Crystal; Symmetry; System; Method; Remark; Result; lab value
orthorhombic Ti2CN; Pmmn; -; DFT-PBE; -; calculated band-gap energy 0.00 eV; -
tetragonal lanthanum carbide; -; -; DFT-PBEsol; -; "lattice parameter a 3.889 angstrom; unit cell dimension c 6.529 angstrom; theoretical density 5.480 g/cm3; average nearest-neighbor distance 1.736 angstrom; shortest center-to-vertex distance in the C coordination polyhedron 1.296 angstrom; longest C–X distance (X = first-shell neighbor) 1.296 angstrom"; a = 3.934, c = 6.572 Å (diffraction), density = 5.29 g/cm³ (tetragonal, 298 K)
orthorhombic tantalum(V) oxide (Ta2O5); Pmmn; cell parameters taken from V2O5; DFT-PBEsol; -; "average nearest-neighbor distance 1.830 angstrom; average distance from the Ta site to its 5 nearest neighbors 1.918 angstrom"; -
Li2NiAs2O7; Imma; -; DFT-r2SCAN; -; net magnetization 0.00 μ_B/atom; -
triclinic SnSiGeO6; P1; -; DFT-PBE; doubtful; directionally averaged hole effective mass (harmonic mean) 3.868 m_0; -
NbSTe; P-6m2; P-6m2 order with 5% unlike pairs; DFT (LDA); doubtful; electronic density of states near the Fermi level (within about 0.4 eV) 0.773 states/eV per atom; -
Sc3AlGaN5; Cm; -; DFT-PBE; -; electron band mass 0.36 m_0; -
rhombohedral PdFe; R-3m; -; EAM (force field); -; B0 172 GPa; -